Simulation summary

formula & symmetry & case & theory & remark & calculated E$_{gap}$ [eV] & measured \\
\hline
Ag$_{2}$InGaTe$_{4}$ & #42 & +3.6% axial strain in the [010] direction & r2SCAN+D4 & doubtful: so small a gap may close between the k-points & 0.03 & AgGa0.5In0.5Te2 (alloy, I-42d): band gap = 1.12 eV (film, 295 K, optical absorption edge) \\
Li$_{3}$Cu$_{5}$ & #156 & - & WC & - & 0.00 & - \\
PtPdSi & #216 & (001) biaxial strain, ε = -1.5% & DFT-LDA & - & 0.00 & - \\
Ti2CCl2 & P-3m1 & - & HSEsol & - & 0.00 & - \\